{"formula": "ordered Ge0.25Si0.75O2", "sg": "#12", "case": "+2.25% biaxial strain in the (010) plane, other dimensions held", "xc": "PBE", "hole effective mass (harmonic mean over directions) [m0]": 1.402}
{"formula": "CuAu-ordered In0.5Ga0.5Sb", "xc": "LDA", "mean atomic volume [Å^3/atom]": 31}
{"formula": "GaPb2SbO6", "sg": "#123", "xc": "PET-MAD-S 1.6 (machine-learned potential)", "lowest zone-centre optic mode frequency (negative when imaginary) [cm-1]": -54.93}
{"formula": "t-zirconia", "case": "-0.75% biaxial strain in the (110) plane", "xc": "PBE", "remark": "without LO-TO splitting", "highest optical phonon frequency at Γ [cm-1]": 627, "lab value": "unstrained ZrO2 (tetragonal, P42/nmc): highest zone-centre phonon = 648 cm⁻¹ (powder, Raman spectroscopy)"}
{"formula": "Zn4MgS4Se", "sg": "#160", "xc": "PBEsol", "computed VBM–CBM gap [eV]": 1.6}
{"formula": "Cu3Ru", "sg": "#47", "xc": "MS2", "computed VBM–CBM gap [eV]": 0.0}
{"formula": "ordered InSe0.5S0.5", "sg": "#164", "case": "P3m1 order with 0% unlike pairs", "xc": "PET-OMat-S+D3(BJ) (machine-learned potential)", "relative energy taking the P-6m2 atomic ordering with 33% unlike-species pairs as zero [meV per atom]": 0.018}
{"formula": "Zn3InGaO6", "sg": "R3m", "xc": "PBE", "average electron effective mass [m0]": 0.19, "lab value": "Zn3InGaO6 (R-3m): electron mass = 0.2 m_e (Seebeck coefficient against carrier density)"}
{"formula": "WS2 (tungsten disulfide)", "case": "two-dimensional crystal, +1.5% biaxial strain in its plane", "xc": "r²SCAN", "E_vac − E_CBM [eV]": 4.3}
{"formula": "AgAu4", "sg": "#12", "xc": "PBEsol", "length of lattice vector a [Å]": 9.533, "lattice constant b [Å]": 2.887, "length of lattice vector c [Å]": 7.047, "density ρ [g/cm^3]": 17.60, "mean nearest-neighbor separation [Å]": 2.864, "lattice parameter β (conventional cell) [deg]": 119.4}
{"formula": "ordered SnS1.25Se0.75", "sg": "#8", "case": "-1.2% uniaxial strain along [010]", "xc": "PBEsol", "maximum first-shell Se–neighbour separation r_max [Å]": 2.694, "average strain perpendicular to the loading direction [%]": 0.261}
{"formula": "TiSiO4", "sg": "P2", "xc": "MACE-MPA-0 (machine-learned potential)", "compression modulus [GPa]": 20}